Computed values

CdBr₂, 2D sheet, two layers, parallel, Br over a deeper Br; PBEsol+D3; electron affinity (EA): 4.35 eV
SnAg₂As₂ (space group P-3m1, #164); DFT (LDA); theoretical band gap: 0.00 eV
Bi₂HgZnSr₂Na₂ (space group P-4m2, #115), 2 + 2 superlattice; TM; theoretical band gap: 0.29 eV
FrKAgAuTe2 (space group P3m1), 1 + 1 superlattice; PET-MAD-S 1.6 (machine-learned potential); G_VRH: 9.10 GPa; Hill Young's modulus E_H: 23.58 GPa; highest zone-center phonon frequency of the computed cell: 137.6 cm⁻¹; VRH Poisson's ratio: 0.295; speed of sound (longitudinal, polycrystalline): 2.197 km s⁻¹; polycrystalline shear wave velocity: 1.184 km s⁻¹
VPt2Ga (space group P63/mmc); WC; theoretical band gap: 0.00 eV
Ni₂PtPdGe₂ (space group P2₁/m, #11), 2 + 2 superlattice; DFT (r2SCAN); mass per unit volume: 11.53 g cm⁻³; average nearest-neighbor distance: 2.387 angstrom; unit cell dimension a: 6.189 angstrom; b lattice parameter: 3.637 angstrom; c-axis lattice parameter: 7.221 angstrom; conventional unit cell angle β: 90.06 deg
Ni₂Nb (space group Immm, #71); PBEsol+DMFT; maximum dynamically screened moment of a d shell in the paramagnetic state: 0.081 μ_B; maximum instantaneous local moment of a d shell: 1.749 μ_B; mass enhancement m*/m: 1.308
FeIr4ZnGa2 (space group P4/mmm); DFT (r2SCAN); speed of sound (longitudinal, polycrystalline): 5.015 km s⁻¹; polycrystalline shear wave velocity: 2.625 km s⁻¹; elastic Debye temperature θ_D: 366.0 K
MoVC₂ (space group P3m1, #156), 2 + 2 superlattice; PET-OMat-S (machine-learned potential); formation energy per atom: -0.19 eV per atom
HgZnAg₂Pd₄ (space group Pmmm, #47), 3 + 3 superlattice; DFT (r2SCAN); volume per atom: 15.9 Å³ per atom
AuNi₂YLa (space group Amm2, #38), 1 + 1 superlattice; PET-OMat-S (machine-learned potential); elastic Debye temperature θ_D: 211.1 K
rutile GeO₂ (space group P4₂/mnm, #136); SCAN; volume per atom: 9.3 Å³ per atom [lab value: volume = 9.26 Å³/atom (diffraction)]
RhIn2 (space group Fm-3m); DFT-PBEsol; formation energy per atom: -0.29 eV per atom
NiAs-type MgTe (space group P63/mmc); SG4; theoretical band gap: 0.78 eV [lab value: MgTe (phase not stated): band gap = 3.49 eV]
Ag₂YbLiP₂ (space group P-3m1, #164); hybrid DFT (HSE06); volume per atom: 17.8 Å³ per atom
Ni₄MoV (space group Pmmn, #59), 2 + 2 superlattice; mBEEF; formation energy per atom: -0.16 eV per atom
CaRhSi (space group P4/nmm); PET-OMat-S (machine-learned potential); formation energy per atom: -0.84 eV per atom
SnCdCuAgS₄ (space group I-4, #82); DFT (r2SCAN); threshold energy for strong absorption (10 per micrometer): 1.551 eV; spectral reflectance at 589 nm: 21.60 %; n(589 nm): 2.346; imaginary refractive index (589 nm): 0.880; n(193 nm): 2.287; imaginary refractive index (193 nm): 1.730
Ni₂AsSe₂, 2D sheet; vdW-DF; E_vac − E_F: 5.28 eV
InP (space group P4₂/mnm, #136); DFT (r2SCAN); m_e*: 0.09 m_0 [lab value: InP (F-43m): electron mass = 0.077 m_e (at Γ)]
HfSeTe (space group P-3m1, #164); rev-vdW-DF2; theoretical band gap: 0.00 eV
Lu₂H₂ClI₃ (space group P3m1, #156); HSE06+D3; m_e*: 0.72 m_0
V10PtRh (space group Pmma), 2 + 2 superlattice; DFT-PBEsol; density of states N(E) averaged over approximately E_F ± 0.4 eV: 0.854 states/eV per atom
Al₂Te₃ (space group I4₁md, #109); MS1; orientationally averaged effective hole mass (harmonic average): 0.495 m_0